Computed values

## AgMnSnSe4 [Imma]
PET-OMat-S (machine-learned potential) results
atomic volume: 24.4 A^3/atom

## MoMnAs [P-43m], +1.5% uniaxial strain along [110]
DFT (PBEsol) results
atomic volume: 15.2 A^3/atom

## Nb6Cr [C2/m], +1% biaxial strain in the (010) plane
DFT (r2SCAN) results
atomic volume: 17.2 A^3/atom

## dhcp Al [P63/mmc], +1.5% biaxial strain in the (0001) plane
DFT (PBEsol) results
atomic volume: 16.5 A^3/atom
measured: unstrained Al (Fm-3m): volume = 16.60 Å³/atom (diffraction)

## CuInSn6 [R-3]
SevenNet-l3i5 (machine-learned potential) results
remark: doubtful: it relaxed to a cell whose proportions differ from the given one's by over 8%
atomic volume: 26.4 A^3/atom

## Ti4O5 [I4/m], -1% biaxial strain in the (001) plane
SevenNet-0 (machine-learned potential) results
atomic volume: 10.1 A^3/atom

## PtHgF6 [R-3], -1.6% uniaxial strain along [0001]
hybrid DFT (HSE06) results
atomic volume: 15.1 A^3/atom

## Si3NbHf2N6 [P3m1]
DFT (r2SCAN) results
atomic volume: 9.6 A^3/atom

## grattarolaite (Fe3PO7)
SevenNet-0 (machine-learned potential) results
remark: not the ground state
atomic volume: 12.1 A^3/atom
measured: volume = 11.54 Å³/atom (diffraction)

## Li2CdGeSe2Te2 [Aem2]
PET-OMAD-S+D3(BJ) (machine-learned potential) results
atomic volume: 25.9 A^3/atom

## ScNiTiSi2 [C2/m]
DFT (PBEsol) results
atomic volume: 14.6 A^3/atom

## ScTiPd6 [P4/mmm]
DFT (r2SCAN) results
atomic volume: 15.3 A^3/atom

## Cu2HgSnTe4 [Fmm2]
BEEF-vdW results
atomic volume: 32.2 A^3/atom

## PbHg2S3 [P3m1]
hybrid DFT (HSE06) results
remark: doubtful: two programs disagree under PBEsol
atomic volume: 29.0 A^3/atom

## In4BSb5 [R-3m]
PET-MAD-S 1.6 (machine-learned potential) results
atomic volume: 25.5 A^3/atom

## ordered Sc0.6Ga0.4N [I-4m2]
DFT (PBEsol) results
atomic volume: 13.0 A^3/atom

## ordered SnCdSe1.5Te0.5 [C2/m], at 1 GPa
DFT (r2SCAN) results
atomic volume: 25.9 A^3/atom

## Mn2Fe3Co3 [R-3m]
MEAM (force field) results
atomic volume: 11.6 A^3/atom

## Mn4C [Pm-3m]
DFT (r2SCAN) results
atomic volume: 12.2 A^3/atom

## CHF3 [P63], at 8 GPa
rVV10 results
atomic volume: 8.6 A^3/atom

## Sr2BiI [P4/mmm]
DFT (PBEsol) results
atomic volume: 37.9 A^3/atom

## Zr2FeSi2 [C2/m], -0.5% uniaxial strain along [001]
DFT (r2SCAN) results
atomic volume: 16.0 A^3/atom

## CoNiAl4O8 [F-43m]
MACE-MPA-0 (machine-learned potential) results
remark: not the ground state
atomic volume: 9.8 A^3/atom

## C2N2O6S2 [C2/c], at 1.5 GPa
HSE06+D3(BJ) results
atomic volume: 12.0 A^3/atom